At the PBE0+D3(BJ) level, Ba2ZrTiO6 (space group Fm-3m) (+1.5% uniaxial strain along [110]) shows a calculated band-gap energy of 4.58 eV. Experiment gives unstrained Ba2ZrTiO6 (alloy, Pm-3m) a band gap of 3.3 eV (diffuse reflectance).

At the PBE0@PBE level, orthorhombic PbSnSSe (space group Amm2, No. 38) (under 6 GPa pressure) shows a calculated band-gap energy of 1.28 eV.